Simulation summary

[r2SCAN+rVV10] β-Ga2O3 film (C2/m phase, (001) orientation, free-standing, 6 cation layers), indexed on a 12.2 × 3.0 × 5.8 Å cell, 2×1 cell, with 1 × (O replaced by 2 F) on each face per 37 Å² cell (remark: not checked against measurements): average bond length of 2-fold coordinated surface F = 1.95 Å, average Bader charge of 2-fold coordinated surface F = -0.75 e, average bond length of 2-fold coordinated surface O = 1.84 Å, average Bader charge of 2-fold coordinated surface O = -1.15 e, average bond length of 3-fold coordinated surface O = 1.91 Å, average Bader charge of 3-fold coordinated surface O = -1.28 e
[transition-state theory on r2SCAN+rVV10] Si(100)-(2×1):Cl with one Cl per dimer atom, SiH3Cl adsorbed, 1.18 nm² cell, gas at 10 Pa (remark: not checked against measurements): log10 of the equilibrium site occupancy (fraction of sites) by the intact molecule at 250 °C, neglecting reactions = -9.4
[RPBE//rev-vdW-DF2] orthorhombic iridium silicide IrSi(102) slab (space group Pnma, no. 62), outer planes as cut: Si/Ir/Si/Si at depths of 0.0/0.3/0.4/0.7 Å, axes: 5.6 × 3.3 × 6.3 Å (remark: not checked against measurements): electron work function = 4.7 eV; vs measured: IrSi (Pnma): work function = 5.08 eV (photoemission in UHV)
[transition-state theory on ωB97M-V//r2SCAN+rVV10] α-phase Al2O3(0001) surface after hydroxylation, with an areal density of bridging OH of 15.3 nm⁻², reaction O-H* + Hf(OtBu)4 → O-Hf(OtBu)3* + tBuOH (first ligand exchange), 1.37 nm² cell (remark: r2SCAN+rVV10 missed its lab check on barriers; crowded by its periodic images): common logarithm of the rate constant in s⁻¹ for the adsorbed reactant to cross the barrier at 100 °C = 7.5, common logarithm of the rate constant in s⁻¹ for the adsorbed reactant to cross the barrier at 200 °C = 8.6, common logarithm of the rate constant in s⁻¹ for the adsorbed reactant to cross the barrier at 300 °C = 9.4, common logarithm of the rate constant in s⁻¹ for the adsorbed reactant to cross the barrier at 400 °C = 9.9
[rev-vdW-DF2] AlN(10-10) fully covered with Al–NH2 and N–H groups (one adsorbate per top-layer Al or N), band of the antisymmetric C-H stretch of CH3 bonded to N (mixed with the C-H stretch of CH3 bonded to N; the lower in wavenumber of 2 such; 5 modes per cell) at the reacting site after the step N-H* + Hf(NMe2)4 → N-Hf(NMe2)3* + HNMe2, 0.9 nm² cell (remark: the product may have lower forms): intensity-weighted band centre (harmonic) = 2840 cm⁻¹
[r2SCAN+rVV10 on rev-vdW-DF2 geometries] clean anatase TiO2(101) surface, ordered monolayer of the carboxylic acid C7H6O2 (R-COOH → RCOO* + H*, R = phenyl, H* on a surface anion) (remark: not checked against measurements; a small difference, which magnifies errors; at one density or more, protons moved, so the layer isn't quite the equation's product): ΔE per added molecule (3.45 → 5.17 molecules/nm², ΔE < 0 favorable) = -1.0 eV
[transition-state theory on HSE06-D3(BJ)//r2SCAN+rVV10] otherwise clean pseudomorphic Si0.25Ge0.75(001)-2×1 on Si (−3.0% in-plane strain), reaction H* + H* → H2(g) (recombinative desorption) at the two atoms of one dimer (Si-H and Si-H), 2.36 nm² cell (remark: r2SCAN+rVV10 missed its lab check on barriers; one random arrangement of the alloy): log10(k/s⁻¹) at 300 °C = -7.1, log10(k/s⁻¹) at 400 °C = -4.1, log10(k/s⁻¹) at 500 °C = -1.8
[RPBE on rescaled rev-vdW-DF2 geometries] near-surface diffusion of atomic N into the Pt(111) slab, the most weakly bound atom of an adsorbed layer of 4.2 N atoms/nm² (2 per cell), with the others left on the surface, from its most stable site on the surface to that up to 2.15 Å deep (remark: not checked against measurements; metastable, as a structure with two adatoms bonded lies lower): Ea (overall, without ZPE) = 0.90 eV
[DFT-PBEsol] BaTl4 (space group C2/m), r2SCAN structure, axes b < c < a: ⟨vF⟩ = 5.87 ×10⁵ m/s
[LAK on r2SCAN geometries] amorphous InGaZnO4, O atom (bonded to 3 In and 1 Ga; 3.25 Å from the defect) at an O vacancy holding one H (charge -1; as H on metal; the missing O was bonded to 1 In, 2 Ga and 1 Zn; nearest metals Zn at 1.8 Å, Ga at 2.2 Å, Ga at 2.4 Å, In at 2.5 Å and Ga at 2.9 Å) (remark: such values missed their lab check; a learned potential made the glass; it may ionize in a larger cell; metals trap two of the electrons, and in HSE06 such forms are almost never as stable as charge +1; includes a lasting rearrangement of the glass): ¹⁷O C_Q = 3.40 MHz
[DD-RSH-CAM] aluminum arsenide AlAs, bromine incorporated on the arsenic sublattice: max. stable charge state q = 2 e, minimum stable charge state = 0.00 e
[r2SCAN+rVV10] zinc and molybdenum co-doped tetragonal-phase ZrO2 (P42/nmc), at 3.12% and 3.12% of cation sites, respectively, stress-free, one quasi-random Zr30ZnMoO64 cell (remark: not checked against measurements): smallest of the three pseudocubic lattice parameters = 5.081 Å, second-longest pseudocubic lattice parameter = 5.081 Å, maximum pseudocubic lattice parameter = 5.203 Å
[DFT-r2SCAN] rhombohedral Al5Mo intermetallic (space group R-3c, no. 167), aluminum vacancy, the 12c Al site: relaxation volume in a 192-site supercell = -3.9 Å3, minimum distance between the vacant lattice site and Al = 2.58 Å
[RPBE//rev-vdW-DF2] Al(C2H5)3I* + TaI4* → Al(C2H5)2I* + Ta(C2H5)I4* step on the (110) surface of Al3Ta with Al termination (remark: this method puts whole depositions too far uphill): reaction energy E_rxn, non-interacting separate adsorbates = 0.88 eV
[PBEsol ΔSCF on r2SCAN geometries] amorphous Al2O3 layer between (001)-oriented TiN electrodes with an additional 5.2 oxygen atoms per square nanometre, Al atom (bonded to 4 O at 1.76 to 1.87 Å; bonded to the added O; 3.2 Å into the amorphous Al2O3 from the electrode's outer plane) at interstitial O (2.1 Å into the amorphous Al2O3 from the electrode's outer plane) in a stack (remark: atoms' shifts narrowly missed their lab check; one small model of the interface; the stack has a lower, rebuilt form; includes a wider rearrangement of the stack; atoms move off their sites; the shift's zero is unsure by a few tenths of an eV; the frozen core made Al's shifts 12% off in test molecules): ΔEB(Al 2p) relative to the mean EB 3 to 5.5 Å from the metal in amorphous Al2O3 without the defect = 0.20 eV, Al 2p binding-energy shift excluding final-state screening, referenced to the average 3 to 5.5 Å from the metal in amorphous Al2O3 without the defect = 0.41 eV, final-state contribution to the Al 2p core-level shift relative to the average line 3 to 5.5 Å from the metal in defect-free amorphous Al2O3 = -0.21 eV
[rev-vdW-DF2//r2SCAN+rVV10] bare Mo(110) slab, reaction Ru(EtCp)(NC4H4) → C11H12NRu* + H* (by C-H scission; Ru(EtCp)(NC4H4) = (ethylcyclopentadienyl)(pyrrolyl)ruthenium), 1.12 nm² cell (remark: r2SCAN+rVV10 missed its lab check on barriers): saddle-point energy relative to the isolated reactants = -3.61 eV